Simulation summary

We ran DFT-PBEsol on Y substituting for Zr in ZrSe2 (Pca21) (1 in 8) and found that its lattice constant a is 6.661 Å, its lattice constant b is 6.342 Å, its lattice constant c is 6.458 Å, its mean distance from the doped site to its 7 nearest neighbours is 2.846 Å and its change in volume per atom is 1.585 %.

When trigonal PtSTe (P3m1, no. 156) is calculated with RPBE, the calculated band gap is 0.00 eV.

We ran PBE+D3(BJ) on monoclinic BiSSb3SeTe4 (Cm, no. 8) and found that its energy of mixing from BiSb3Se2Te4 and BiSb3S2Te4 in the P1 structure is 3.824 meV/atom.

We ran r²SCAN+SOC on the neutral point defect Ta(W) in orthorhombic Si4TaW (Cmmm, no. 65) (supercell size: 36 atoms, reference: pure elements) (remark: doubtful: it includes the strain energy of another functional's geometry) and found that its formation energy is -0.32 eV.

We ran DFT-PBE on Ti3Ta3Ru4Cu2 (P-3m1) and found that its formation energy is -0.36 eV per atom.

When Sn2PbSi (P21/m) is calculated with DFT-PBEsol, the density of states within about 0.4 eV of the Fermi level is 0.159 states/eV per atom.

We ran PBE+D2 on L12 Al3Li and found that its density of states within about 0.2 eV of the Fermi level is 0.311 states/eV per atom and its mean Fermi velocity is 12.02 10⁵ m/s.

We ran DFT-PBEsol on CdHgZn3S5 (R3m) and found that its formation energy is -0.61 eV per atom.

We ran rSCAN on La2HfTiO7 (Imma) (remark: doubtful: it includes the strain energy of another functional's geometry) and found that its energy of mixing from La2Ti2O7 and La2Hf2O7 in the Fd-3m structure is 1.829 meV/atom.

We ran DFT-PBEsol on a (100)-oriented tetragonal AgHf2 surface (I4/mmm, no. 139) (6.4 Å thick film) and found that its calculated band gap is 0.00 eV.

We ran PBE+D3(BJ) on triclinic AsO5V (P-1, no. 2) and found that its lattice constant a is 5.892 Å, its lattice constant b is 6.341 Å, its lattice constant c is 6.561 Å, its density is 3.273 g/cm³, its mean distance to the nearest neighbour is 1.678 Å and its mean spacing of the layers is 5.693 Å.

When a (11-20)-oriented wurtzite Si0.5Ge0.5 surface (P6_3mc, no. 186) (H-terminated 11.9 Å slab) is calculated with DFT-PBE, the ionization potential is 4.53 eV.

We ran PET-OMat-S+D3(BJ) (machine-learned potential) on a (010)-oriented orthorhombic Al2As2InSb surface (Imm2, no. 44) (6.4 Å thick film) and found that its surface energy is 0.78 J/m².

We ran DFT (LDA) on a (100) film of MgPb (about 11 Å thick (on the ordered crystal's own axes)) and found that its work function is 3.98 eV.

We ran DFT-HSE06 on a (010) film of Cd2O4Sn (roughly 10 angstroms thick) and found that its calculated band gap is 2.08 eV.

When rhombohedral CrGeTe3 (R-3, no. 148) is calculated with PBE+D3(BJ), the largest spin moment on one atom is 2.805 μB. As measured, it has an ordered moment of 3 μB (layered van der Waals crystal, ferromagnetic, single crystal, for Cr, 10 K, magnetization).

When orthorhombic ordered Ta0.5Nb0.5Sb (Imm2, no. 44) is calculated with DFT (LDA), the density of states at the Fermi level is 0.112 states/eV per atom.

We ran DFT-PBEsol on monoclinic Al3Ga3P4Sb2 (Cm, no. 8) (remark: doubtful) and found that its hole mass (harmonic mean over directions) is 0.364 m_e.

We ran PET-MAD-S 1.6 (machine-learned potential) on monoclinic ordered Zr0.5Ti0.5O2 (P2/c, no. 13) and found that its volume is 12.9 Å³ per atom.

We ran DFT-PBE on a (11-20)-oriented rhombohedral ordered In0.5Al0.5N surface (R3m, no. 160) (6.7 Å thick film) and found that its ionization potential is 5.26 eV.

We ran DFT-PBE on monoclinic C3N3NbRuTi4 (Pm, no. 6) and found that its volume is 10.2 Å³ per atom.

When a (010)-oriented orthorhombic ordered Ge0.5Si0.5O2 surface (Cmmm, no. 65) (12.4 Å thick film) is calculated with DFT-HSE06, the calculated band gap is 3.77 eV.

We ran PET-OMat-S+D3(BJ) (machine-learned potential) on monoclinic GaIn5Se3Te3 (Cm, no. 8) and found that its bulk modulus is 26 GPa.

When tetragonal ordered Ba0.5Sr0.5ZrO3 (I-42m, no. 121) is calculated with DFT-PBEsol (remark: doubtful), the hole mass (harmonic mean over directions) is 1.496 m_e.